MACE-MPA-0 (machine-learned potential) run on La₃Al₄Ge₂ (C2/m) finished: bulk modulus = 68 GPa
hybrid DFT (HSE06) run on TiSi2-type RuAl₂ finished: bulk modulus = 188 GPa
DFT-PBEsol run on Ta₇Ge (Pm3̄), on the lattice of V7Ge finished: bulk modulus = 557 GPa
hybrid DFT (HSE06) run on Li₂CaGe (Fm3̄m) finished: bulk modulus = 40 GPa
PET-OMAD-S (machine-learned potential) run on In₄NPAs₂ (P3m1) finished: bulk modulus = 65 GPa
SevenNet-l3i5 (machine-learned potential) run on Y₃CoZn₂Al₃ (P6̄2m) finished: bulk modulus = 74 GPa
MACE-MPA-0 (machine-learned potential) run on In4BiAs2Sb (C222), C222 order finished: bulk modulus = 43 GPa
DFT (r2SCAN) run on Ca₂AuP (R3m) finished: bulk modulus = 40 GPa
SevenNet-0 (machine-learned potential) run on Ti₄Ru (I4/m) finished: bulk modulus = 132 GPa
rev-vdW-DF2 run on AlSe₂ (P1̄), on the lattice of AlS2 finished: bulk modulus = 50 GPa
DFT-PBEsol run on CdFe₂O₄ (Imma) finished: bulk modulus = 163 GPa
SOGGA run on Sb₂S₃ (P2₁/m) finished: bulk modulus = 29 GPa [lab value: Sb2S3 (Pnma): bulk modulus = 26.9 GPa]
DFT-PBEsol run on CoNi2Ga3 (P4/mmm) finished: bulk modulus = 184 GPa
DFT-PBEsol run on TiIrGe (Pnma) finished: bulk modulus = 207 GPa
GFN1-xTB (tight binding) run on NaCl-type GaP finished: bulk modulus = 81 GPa [lab value: GaP (F-43m): bulk modulus = 88.7 GPa]
DFT (LDA) run on CaMnIrGe2 (I-4m2) finished: bulk modulus = 125 GPa